Task: estimate the DFT (PBEsol) result for Ti2CGe MAX phase (space group P63/mmc) (+1% biaxial strain in the (10-10) plane).
Answer: volume 13.2 Å³ per atom

Q: What does DFT (r2SCAN) give for NaLi2Zr3Rh3Sn3 (space group Imm2) (at 3 GPa)?
A: The volume is 16.8 Å³ per atom.

Task: estimate the DFT (r2SCAN) result for In2Ga2AlAs5 (space group Imm2, #44).
Answer: volume 24.9 Å³ per atom

Q: What does PET-OMAD-S (machine-learned potential) give for CdAl4P4Se (space group R3m, #160)?
A: The volume is 21.7 Å³ per atom.

Q: What does DFT (PBEsol) give for PdNi2Ga (space group P4/mmm, #123)?
A: The volume is 12.2 Å³ per atom.

Q: What does DFT (r2SCAN) give for GaAl3As4 (space group Cm, #8)?
A: The volume is 22.9 Å³ per atom.

Task: estimate the DFT (LDA) result for KNaS (space group P6_3/mmc, #194) (remark: doubtful: it relaxed to a cell whose proportions differ from the given one's by over 8%).
Answer: volume 22.9 Å³ per atom

Q: What does optB88-vdW give for InGa3As4 (space group Cm, #8)?
A: The volume is 25.6 Å³ per atom.

Task: estimate the DFT (LDA) result for Cu2BiAlOSe3 (space group P1, #1).
Answer: volume 19.6 Å³ per atom

Task: estimate the MACE-MPA-0 (machine-learned potential) result for MgZnCdHgSe4 (space group I-4).
Answer: volume 27.9 Å³ per atom

Q: What does DFT (LDA) give for SnGe3 (space group Cm, #8)?
A: The volume is 24.5 Å³ per atom.

Q: What does r2SCAN+rVV10 give for GeTiO4 (space group Cmmm)?
A: The volume is 9.9 Å³ per atom.

Q: What does DFT (LDA) give for SnGeS4 (space group I-4, #82) (+1.5% biaxial strain parallel to (100))?
A: The volume is 24.0 Å³ per atom.

Q: What does BEEF-vdW give for ScGe (space group Cmcm, #63)?
A: The volume is 19.3 Å³ per atom.

Task: estimate the PET-MAD-S 1.6 (machine-learned potential) result for TiNbRu (space group I4mm, #107).
Answer: volume 16.0 Å³ per atom

Task: estimate the BEEF-vdW result for BaPbHf2O6 (space group Imm2, #44).
Answer: volume 14.7 Å³ per atom

Q: What does DFT (PBEsol) give for Y10PN (space group P2/m, #10)?
A: The volume is 27.7 Å³ per atom.

Q: What does DFT (PBEsol) give for CuAgZnSiSTe3 (space group P1, #1) (-1.6% biaxial strain parallel to (001))?
A: The volume is 24.7 Å³ per atom.

When TiSe (P63/mmc) is measured, the volume is 17.06 Å³/atom (diffraction).
Q: What does hybrid DFT (HSE06) give for TiSe (space group P-6m2, #187)?
A: The volume is 16.7 Å³ per atom.

Experiment gives NaIO3 (Pna21) a volume of 14.94 Å³/atom (diffraction).
Task: estimate the DFT (LDA) result for NaIO3 (space group R3c, #161).
Answer: volume 14.2 Å³ per atom

Task: estimate the DFT (LDA) result for GaAlNSb (space group P-4m2).
Answer: volume 17.9 Å³ per atom

In the lab, AgGaTe2 (I-42d) shows a volume of 29.51 Å³/atom (diffraction).
Task: estimate the MACE-MPA-0 (machine-learned potential) result for chalcopyrite AgGaTe2.
Answer: volume 31.8 Å³ per atom

Q: What does optPBE-vdW give for Nb11Os (space group Immm)?
A: The volume is 17.7 Å³ per atom.

Task: estimate the DFT (PBEsol) result for Mg3HgTe4 (space group P-43m, #215) (P = 6 GPa).
Answer: volume 29.8 Å³ per atom

Measurements on unstrained MgB2 (P6/mmm) find a volume of 9.68 Å³/atom (diffraction).
Task: estimate the PET-OMAD-S (machine-learned potential) result for AlB2-type MgB2 (space group P6/mmm, #191) (-1.5% strain applied along the [11-20] axis).
Answer: volume 9.4 Å³ per atom

Q: What does hybrid DFT (HSE06) give for NaCd2AlSe3S (space group Cm, #8)?
A: The volume is 26.8 Å³ per atom.

Task: estimate the r2SCAN+D3(BJ) result for GaAlN2 (space group R3m, #160) (+1% strain applied along the [11-20] axis).
Answer: volume 11.1 Å³ per atom

Q: What does vdW-DF2 give for CdSnZn2Te4 (space group I-4, #82) (+1.5% strain applied along the [001] axis)?
A: The volume is 38.4 Å³ per atom.

Task: estimate the hybrid DFT (HSE06) result for InGa3P2Sb2 (space group Pm, #6) (-4.5% strain applied along the [100] axis).
Answer: volume 24.9 Å³ per atom

Task: estimate the PET-MAD-S 1.6+D3(BJ) (machine-learned potential) result for CdZn2S3 (space group Imm2).
Answer: volume 21.0 Å³ per atom

As measured, SiC (R3m) has a volume of 10.33 Å³/atom (diffraction).
Task: estimate the DFT (PBEsol) result for 4H-SiC (space group P6_3mc, #186).
Answer: volume 10.4 Å³ per atom

Q: What does hybrid DFT (HSE06) give for Ca3GaO (space group Pm-3m, #221)?
A: The volume is 22.1 Å³ per atom.